Calculated properties

| formula | symmetry | case | method | remark | E_vac − E_VBM [eV] | measured |
|---|---|---|---|---|---|---|
| GaScN2(010) slab | Pmc2_1, #26 | 11.8 Å film | PBE | - | 3.8 | - |
| Pb4SSe2Te | Cm, #8 | sheet, 1 layer | WC | doubtful | 4.5 | - |
| 2H epsilon-gallium(II) selenide | - | sheet, 2 layers | revPBE+D3(BJ) | - | 5.4 | GaSe (P-6m2): ionisation energy = 5.4 eV (ultraviolet photoemission in ultrahigh vacuum) |
| Zn3MgS2Se2(11-20) slab | P3m1, #156 | 6.0 Å film | PW91 | - | 6.0 | - |
| chalcopyrite copper gallium telluride(110) slab | - | 6.4 Å film | HSE03 | - | 5.4 | - |
| 2H-WSSe | - | sheet, 1 layer | r²SCAN+D3(BJ) | doubtful | 5.3 | - |
| ZrHfS4 | P2/m, #10 | sheet, 1 layer | HSE06 | - | 6.9 | - |
| Al4P2AsSb(010) slab | Cm, #8 | 10.1 Å film | PBE+D3(BJ) | - | 5.2 | - |